Calculated properties

At the r²SCAN level, CsAlO2 in Fd-3m (no spin) shows an energy of formation of -2.76 eV/atom.
At the r²SCAN level, KNaNbOF$_5$ in P4/nmm, No. 129 shows a theoretical Kane energy of the transition across the least direct gap of 0.00 eV.
According to r2SCAN+rVV10, As$_2$Te$_3$ (arsenic tritelluride) in Pnma, No. 62 has an energy of formation of 0.04 eV/atom. Measurements on As2Te3 (C2/m) find a formation enthalpy of -9 kcal/mol (298 K).
According to HSE06, Sr$_2$SnO$_4$ (strontium orthostannate) in Cmce, No. 64 has a theoretical band gap of 4.61 eV. Experimentally, it has an optical gap of 4.6 eV (roughly, at an unstated temperature, by optical absorption).